Computed values

Q: What does SevenNet-0 (machine-learned potential) give for GaBP2 (R3m, rhombohedral)?
A: The second-order elastic constant C44 is 34.09 GPa, the Poisson's ratio (Voigt–Reuss–Hill average) is 0.332, the empirically estimated Vickers hardness is 5.763 GPa, the longitudinal wave speed c_L in a polycrystal is 6.330 km s⁻¹, the polycrystalline shear wave velocity is 3.176 km s⁻¹ and the Debye characteristic temperature from elastic data is 424.1 K.

Task: estimate the PBEsol result for RbAlO2 (Fd-3m) (-1.6% biaxial strain in the (111) plane).
Answer: lattice constant a 8.013 Å, ρ_calc 3.732 g/cc, mean nearest-neighbor separation 2.125 Å, shortest center-to-vertex distance in the Al coordination polyhedron 1.730 Å, maximum first-shell Al–neighbour separation r_max 1.749 Å and out-of-plane strain normal to (111) 0.856 %
As measured, unstrained RbAlO2 (Fd-3m) has a = 7.91 Å (diffraction).

Q: What does PBEsol give for Na4LiF5 (I4/mmm) (remark: doubtful)?
A: The reciprocal of the direction-averaged inverse hole effective mass is 4.114 mₑ.

Q: What does HSE06@PBE give for a freestanding sheet of magnesium iodide (uniaxially strained in-plane by +0.8%, normal to a shortest lattice vector)?
A: The electron affinity χ is 2.37 eV.

Task: estimate the GLLB-SC result for W2SSeTe2 (P3m1, trigonal) (at p = 2 GPa).
Answer: reciprocal of the direction-averaged inverse hole effective mass 0.907 mₑ

Task: estimate the LDA result for BaSrHfSnO6 (Pmmm) (remark: doubtful).
Answer: reciprocal of the direction-averaged inverse hole effective mass 1.129 mₑ

Q: What does LAK give for MnFeAlAs (P2_1, monoclinic)?
A: The DOS within ~0.2 eV of E_F is 0.458 states/eV per atom, the spin polarization near E_F is -7.54 % and the maximum atom-resolved spin moment is 2.854 μB.

Task: estimate the MACE-MPA-0 (machine-learned potential) result for HfVO4 (P2_1/c, monoclinic).
Answer: volume 11.6 A^3/atom

Q: What does r²SCAN+D3(BJ) give for CsCl-type LiHg (Pm-3m)?
A: The second-order elastic constant C44 is 33.86 GPa, the Poisson's ratio (Voigt–Reuss–Hill average) is 0.270, the longitudinal wave speed c_L in a polycrystal is 2.673 km s⁻¹, the polycrystalline shear wave velocity is 1.499 km s⁻¹ and the Debye characteristic temperature from elastic data is 191.7 K.

Task: estimate the PW91 result for HfTiSnSiO8 (I-4m2, tetragonal) (at p = 12 GPa).
Answer: theoretical bandgap energy 2.90 eV

Q: What does PBE give for LiPdGa6 (P4/mmm, tetragonal)?
A: The enthalpy of formation is -0.25 eV atom⁻¹.

Q: What does rev-vdW-DF2 give for PdBrCl (Cc, monoclinic) (-1% strain applied along the [100] axis)?
A: The average electron effective mass is 0.64 mₑ.

Task: estimate the PET-OMat-S (machine-learned potential) result for InBNP (P3m1) (at 12 GPa) (remark: without LO-TO splitting).
Answer: highest phonon wavenumber at q = 0 (without LO–TO splitting) 995 1/cm

Task: estimate the SevenNet-l3i5 (machine-learned potential) result for HfZrNb2O8 (C222, orthorhombic).
Answer: lowest Γ-point phonon frequency excluding acoustic modes (imaginary reported as negative) 81.18 1/cm

Q: What does PBEsol give for B2 PdMn (Pm-3m)?
A: The maximum atom-resolved spin moment is 3.775 μB.
In experiments on PdMn (P4/mmm), the ordered moment is 4.4 μB (for Mn, neutron diffraction).

Q: What does PBE0@PBE give for willemite-II silicon nitride (I-43d, cubic) ((111) biaxial strain, ε = +3%)?
A: The theoretical lowest direct band-gap energy E_dir is 5.754 eV.
Measurements on unstrained Si3N4 (Fd-3m) find a band gap of 5.05 eV.